Benchmark for YTiSi (P4/nmm)

Lattice constant c. Calculations give 7.59 Å with GGA-PBE, 7.56 Å with r²SCAN and 7.506 Å with GGA-PBEsol. In the lab it is 7.543 Å (powder X-ray diffraction).

Lattice constant a. Calculations give 4.043 Å with r²SCAN, 4.037 Å with GGA-PBE and 3.993 Å with GGA-PBEsol. Measurements give 4.029 Å (powder X-ray diffraction).